ordered Zn0.5Hg0.5S [R-3m, #166] was studied in r2SCAN+rVV10+SOC, where its mean density of states in a window of roughly ±0.2 eV centred on EF equals 0.217 states/eV per atom and its mean carrier speed at the Fermi energy equals 4.116 10⁵ m/s.
Within DFT-LDA, ordered GeS0.5Se0.5 [Pm, #6] ((001)-plane biaxial strain: +3%) is found to have a strain energy of 11.58 meV per atom and an average in-plane normal stress (+ tensile, − compressive) of 2.786 GPa.
Within DFT (PBE), Fe2AsBr [P-6m2] (at 10 GPa) is found to have a magnetization M of 0.96 μB/atom.
zinc-blende Si0.5Ge0.5 [F-43m, #216] (at p = 6 GPa) was studied in r2SCAN meta-GGA, where its calculated band-gap energy equals 0.68 eV. In the lab, Si0.5Ge0.5 (alloy, amorphous) shows an optical gap of 1.45 eV (film, hydrogenated a-Si,Ge:H, about 50 at.% Ge, glow discharge, Tauc plot).
Within rVV10, alpha-SnO [P4/nmm, #129] is found to have an enthalpy of formation of -1.44 eV/atom. In experiments on it, the formation enthalpy is -68.4 kcal/mol (single crystal, 298 K).
Within MACE-MPA-0 (machine-learned potential), Ge2Sc2Te5 [Cm, #8] is found to have a shear modulus (VRH average) of 19.06 GPa and a Young's modulus (Voigt–Reuss–Hill average) of 47.22 GPa.
CaCdF4 [P4/mmm, #123] (+1.6% (100) biaxial strain, out-of-plane dimension fixed) was studied in DFT-LDA (remark: doubtful), where its lowest zone-center optical phonon frequency (negative if imaginary) equals 127.8 cm⁻¹.
Within DFT (PBE), TaNbC2 [P-6m2] (+1% uniaxial strain along [11-20]) is found to have a c of 4.433 Å, a crystal density of 9.373 g/cm³, an average distance from each atom to its closest neighbor of 2.139 Å, a distance from niobium to the closest atom in its first coordination shell of 2.139 Å, a maximum first-shell Nb–neighbour separation r_max of 2.217 Å and a mean transverse strain ε_trans of -0.529 %.
Within HSE06 hybrid DFT, a nanosheet of ordered SnS1.5Se0.5 is found to have a calculated minimum vertical band gap of 1.978 eV.
MnBi2Se4 [R-3m] was studied in LDA (VWN)+U, where its largest local spin magnetic moment μ_spin equals 4.545 Bohr magnetons. In the lab, MnBi2Se4 (C2/m) shows an ordered moment of 3.45 μB (single crystal, for Mn, 4.2 K, single-crystal neutron diffraction).
cubic PbTiO3 (relaxed from Pm-3m) was studied in DFT (PBE), where its enthalpy of formation equals -2.25 eV/atom. As measured, PbTiO3 (P4mm) has a formation enthalpy of -1195 kJ/mol, or -2.4765 eV/atom (298 K).
Within r2SCAN meta-GGA, LiCaBi [F-43m, #216] is found to have a lowest zone-center optical phonon frequency (negative if imaginary) of 167.4 cm⁻¹.
Within DFT (PBEsol), Sc2InN3 [P-3m1, #164] is found to have a low-frequency dielectric constant of 45.1.
Within DFT (PBE), rock-salt MgS [Fm-3m, #225] (at p = 10 GPa) (remark: without LO-TO splitting) is found to have a maximum zone-center phonon frequency (no LO-TO splitting) of 301 cm⁻¹. When MgS (Fm-3m) at ambient pressure is measured, the highest zone-centre phonon is 240 cm⁻¹ (infrared spectroscopy).
Within EAM (force field), Fe2PtPdNi8 [P2/m] (+3% biaxial strain in the (001) plane) is found to have a V/N of 11.9 Å³ per atom.
ordered In0.5Al0.5N [P3m1, #156] was studied in revPBE (remark: without LO-TO splitting), where its maximum zone-center phonon frequency (no LO-TO splitting) equals 689 cm⁻¹.
Within DFT-LDA, bcc Ru is found to have a DOS(EF) of 1.876 states/eV per atom.
KBe2BO3F2 [R32] (at 15 GPa) was studied in DFT (PBEsol), where its crystal density equals 3.364 g/cm³, its average distance from each atom to its closest neighbor equals 1.556 Å, its distance from fluorine to the closest atom in its first coordination shell equals 1.495 Å, its maximum first-shell F–neighbour separation r_max equals 1.495 Å and its relative change in volume ΔV/V0 equals -28.75 %. When KBe2BO3F2 (R32) at ambient pressure is measured, the density is 2.4 g/cm³ (single crystal).
SnPtS4 [P3m1, #156] ((0001)-plane biaxial strain: +1.6%) was studied in DFT-LDA, where its V/N equals 20.0 Å³ per atom.
Within PBE+D3, KSbO3 [Fd-3m, #227] is found to have a calculated band-gap energy of 1.31 eV.
Within DFT (PBEsol), Cs2TeBrF6 [Fm-3m, #225] is found to have an enthalpy of formation of -2.06 eV/atom.
BaSrV2S6 [P-6m2, #187] was studied in DFT (PBE), where its magnetization M equals 0.15 μB/atom.
Within DFT (PBE), ordered Mg0.5Zn0.5Se [P3m1, #156] is found to have a reciprocal of the direction-averaged inverse hole effective mass of 0.357 m₀.
Within r2SCAN meta-GGA, CuSeO4 [Cmcm] is found to have a largest local spin magnetic moment μ_spin of 0.722 Bohr magnetons. Experimentally, CuSeO4 (Pnma) has an ordered moment of 0.9 μB (for Cu, 7.2 K).
Within DFT (PBEsol), Pt3IrAl4 [R3, #146] (-2% [0001] uniaxial strain) is found to have a mean density of states in a window of roughly ±0.2 eV centred on EF of 0.431 states/eV per atom, a strain energy of 3.570 meV per atom and a longitudinal stress in uniaxial tension (+) or compression (−) of -4.042 GPa.
MoVS2Se2 [P-6m2, #187] was studied in r2SCAN+rVV10, where its largest local spin magnetic moment μ_spin equals 1.076 Bohr magnetons.
Within HSE06@PBE, CsSrCl3 [Cmcm, #63] ((100)-plane biaxial strain: +0.75%) is found to have a calculated band-gap energy of 6.77 eV.
rock-salt TiN [Fm-3m] was studied in optB86b-vdW, where its DOS(EF) equals 0.423 states/eV per atom and its mean carrier speed at the Fermi energy equals 7.046 10⁵ m/s.
Within PET-OMat-S (machine-learned potential), Na6VWO8 [P2] is found to have a V/N of 12.2 Å³ per atom.
Eu2YNi9Ga6 [P6/mmm] was studied in PBE+U, where its V/N equals 15.6 Å³ per atom.
Within rev-vdW-DF2, a nanosheet of SnBi2Se4 is found to have a calculated band-gap energy of 0.00 eV.
alpha-Ta2C [P-3m1] was studied in r2SCAN meta-GGA (remark: doubtful: it includes the strain energy of another functional's geometry), where its enthalpy of formation equals -0.73 eV/atom. In experiments on it, the formation enthalpy is -200.4 kJ/mol (powder, 298 K, torsion-effusion CO equilibrium pressures at 1740-1900 K).